* In$_2$Te$_5$ (No. 87), +0.75% uniaxial strain parallel to [001]: GLLB-SC computed smallest direct gap 1.449 eV
* Cu$_2$AlSe$_2$ (No. 139): BLYP volume 22.1 Å³/atom
* ScInN$_2$ (No. 123): MS2 mean electron mass 0.11 m_e
* CSi$_3$ (No. 115): LDA volume 14.3 Å³/atom
* InY4AlN6 (P3m1): PBEsol hole mass (harmonic mean over directions) 2.191 m_e
* AgGaSeTe (No. 123): PET-OMAD-S (machine-learned potential) bulk modulus 71 GPa
* V$_7$Cr$_2$Ni$_6$ (No. 10): PBE volume 12.0 Å³/atom
* KTlCl2 (P-3m1): PBEsol mean electron mass 0.44 m_e
* Fe$_3$Co$_2$Pt (No. 10), (001) biaxial strain, ε$_∥$ = +1.5%, ε$_⊥$ = 0: PBE computed band gap 0.00 eV
* InGa2As3 (P3m1), +1.6% biaxial strain in the (10-10) plane, other dimensions held: PBEsol+D4 (remark: doubtful: the gap is so narrow that the bands may be crossed or inverted) computed smallest direct gap 0.078 eV
* Al$_4$AsSb$_3$ (No. 160), (0001) biaxial strain, ε$_∥$ = +3%, ε$_⊥$ = 0: PET-OMat-S+D3(BJ) (machine-learned potential) (remark: without LO-TO splitting) top optical phonon 344 cm-1
* CsCl-type LiPb: MACE-MPA-0 (machine-learned potential) volume 22.9 Å³/atom; vs experiment: volume 21.84 Å³/atom (diffraction)